Simulation summary

Formula & Space group & Theory & Volume [Å³/atom] & experiment \\
\hline
A15 Nb$_3$Pb & - & optB86b-vdW & 19.0 & volume = 18.30 Å³/atom (diffraction) \\
hcp Tl & - & r²SCANh & 29.8 & volume = 28.57 Å³/atom (297 K, diffraction) \\
antifluorite Mg$_2$Pb & - & optB88-vdW & 27.2 & volume = 26.62 Å³/atom (diffraction) \\
Zn$_4$Si$_2$O$_7$(OH)$_2$·H$_2$O & Imm2 & BEEF-vdW & 12.1 & volume = 11.46 Å³/atom (70 K, diffraction) \\
L12 Ni$_3$Al & - & revTPSS & 10.8 & - \\
HgCr2Se4 & Fd-3m & rev-vdW-DF2 & 22.6 & - \\
pyromorphite (Pb$_5$(PO$_4$)$_3$Cl) & - & revPBE & 16.6 & volume = 15.14 Å³/atom (diffraction) \\
BSb & F-43m & optB86b-vdW & 18.2 & - \\